Task: estimate the HSE06 result for tetragonal MgZnCuInS4 [I-4] (+4.5% shear deformation between [001] and [110]).
Answer: calculated bandgap 2.18 eV

Task: estimate the AM05 result for rock-salt strontium sulphide (-0.8% uniaxial strain parallel to [111]).
Answer: strain energy Es 0.370 meV/atom and σ_uniaxial (tensile > 0) -0.544 GPa

Task: estimate the rVV10 result for orthorhombic Sc4SeS3Cl4 [Fmm2] (remark: doubtful).
Answer: direction-averaged hole mass mh (harmonic mean) 0.622 m_0

Q: What does PET-MAD-S 1.6 (machine-learned potential) give for rhombohedral LiPbF3 [R3m]?
A: The elastic stiffness coefficient c11 is 99.39 GPa, the elastic stiffness coefficient c12 is 32.46 GPa, the elastic stiffness coefficient c13 is 13.61 GPa, the elastic stiffness coefficient c33 is 76.93 GPa and the elastic stiffness coefficient c44 is -0.35 GPa.

Task: estimate the r2SCAN result for trigonal discandium carbide [P-3m1] (biaxially strained by -1% in the (0001) plane).
Answer: lowest zone-center optical phonon frequency (negative if imaginary) 206.9 1/cm

Task: estimate the rigid-ion Morse (force field) result for TiSiO4 [I-4].
Answer: lowest zone-center optical phonon frequency (negative if imaginary) 80.72 1/cm

Q: What does AM05 give for Sr2PbO4 [P21/m]?
A: The volume per atom is 19.0 Å³ per atom.
Experiment gives Sr2PbO4 (Pbam) a volume of 15.47 Å³/atom (diffraction).

Q: What does PBEsol give for orthorhombic Rb2TlI3 [Immm] (biaxially strained by -0.75% in the (001) plane)?
A: The lowest zone-center optical phonon frequency (negative if imaginary) is 25.89 1/cm.

Task: estimate the r2SCAN result for orthorhombic PNO [I2_12_12_1] ((010) plane strained biaxially by +2%, remaining dimensions unchanged).
Answer: strain energy Es 5.244 meV/atom and average of the two in-plane principal stresses (tension taken as positive) 3.909 GPa

Task: estimate the PET-MAD-S 1.6 (machine-learned potential) result for orthorhombic LaZn2InGe [Imm2] (remark: without LO-TO splitting).
Answer: highest Γ-point phonon frequency 225 1/cm

Task: estimate the SOGGA11-X result for monoclinic hafnium trisulphide [P2_1/m] (under uniaxial strain of +4.5% in the [010] direction, other dimensions fixed).
Answer: calculated bandgap 3.94 eV
Experiment gives unstrained HfS3 (monoclinic P2_1/m, P21/m) a band gap of 2.45 eV (single crystal, UV-VIS absorption).

Task: estimate the TM result for tetragonal Sr4Sb2O [I4mm] (biaxially strained by +2.4% in the (001) plane).
Answer: calculated minimum vertical band gap 1.179 eV

Task: estimate the r2SCAN result for MnAu5 [P-62m] (+6.75% shear strain between [0001] and [1-100]).
Answer: lowest zone-center optical phonon frequency (negative if imaginary) 41.65 1/cm

Q: What does r²SCAN+SOC give for hexagonal CaCu2Au3 [P6/mmm]?
A: The calculated bandgap is 0.00 eV.

Task: estimate the r²SCAN-L result for orthorhombic TiMnIrNi [Pmmm] (remark: not the ground state).
Answer: near-Fermi-level density of states (DOS, window half-width ≈ 0.2 eV) 0.560 states/eV per atom, Fermi velocity averaged over the Fermi surface 3.599 10⁵ m/s, spin polarization near EF -66.24 % and largest single-site spin moment (m_max) 3.396 μB

Q: What does PBEsol give for LiKPdH2 [I4mm]?
A: The volume per atom is 15.7 Å³ per atom.